Simulation summary

When tetrataenite (FeNi) is calculated with GGA-PBEsol, the magnetization M is 1.58 μB per atom. Measurements on FeNi (alloy, Fm-3m) find a saturation moment per atom of 1.64 μB (magnetic induction).